## monoclinic CuMnO2
r2SCAN+U results
first-order pressure coefficient of the electronic gap: 9.7 meV/GPa
theoretical dE_g/d ln V: -1.08 eV
theoretical dE_g^dir/d ln V: -0.88 eV
fractional change in magnetic moment per fractional change in volume: 0.25
B: 112 GPa
lab value: bulk modulus 116 GPa (monoclinic distorted delafossite, powder, synchrotron XRD in diamond anvil cell)

## triclinic C9H6DyN3O7 (space group P-1)
r2SCAN+rVV10 results
remark: 4f levels left out
first-order pressure coefficient of the electronic gap: 56.0 meV/GPa
theoretical dE_g/d ln V: -1.40 eV
theoretical dE_g^dir/d ln V: -1.03 eV
B: 24.9 GPa

## monoclinic KHC3O2 (space group P21/c)
r2SCAN results
first-order pressure coefficient of the electronic gap: -1.2 meV/GPa
theoretical dE_g/d ln V: 0.02 eV
theoretical dE_g^dir/d ln V: 0.07 eV
B: 20.4 GPa

## tetragonal Gd2NiO4 (space group I4/mmm)
r2SCAN+U results
first-order pressure coefficient of the electronic gap: -34.2 meV/GPa
theoretical dE_g/d ln V: 5.87 eV
theoretical dE_g^dir/d ln V: 2.11 eV
fractional change in magnetic moment per fractional change in volume: 0.03
B: 172 GPa

## tetragonal MgHgSi2As4 (space group I-4)
r2SCAN results
first-order pressure coefficient of the electronic gap: 90.3 meV/GPa
theoretical dE_g/d ln V: -6.05 eV
theoretical dE_g^dir/d ln V: -6.05 eV
B: 67.0 GPa

## orthorhombic Zn2InTaN4 (space group Pmn21)
r2SCAN results
first-order pressure coefficient of the electronic gap: 22.3 meV/GPa
theoretical dE_g/d ln V: -3.51 eV
theoretical dE_g^dir/d ln V: -4.47 eV
B: 157 GPa

## orthorhombic Al10Si2O19 (space group Cmc21)
r2SCAN results
first-order pressure coefficient of the electronic gap: 56.9 meV/GPa
theoretical dE_g/d ln V: -9.10 eV
theoretical dE_g^dir/d ln V: -8.93 eV
B: 160 GPa
lab value: Al5SiO9.5 (alloy, mullite, Pbam): bulk modulus 171 GPa (single crystal, 298 K, derived from single-crystal elastic constants, Brillouin spectroscopy)

## tetragonal Ca4MgF10 (space group I4/m)
r2SCAN results
first-order pressure coefficient of the electronic gap: 64.7 meV/GPa
theoretical dE_g/d ln V: -6.10 eV
theoretical dE_g^dir/d ln V: -6.36 eV
B: 94.2 GPa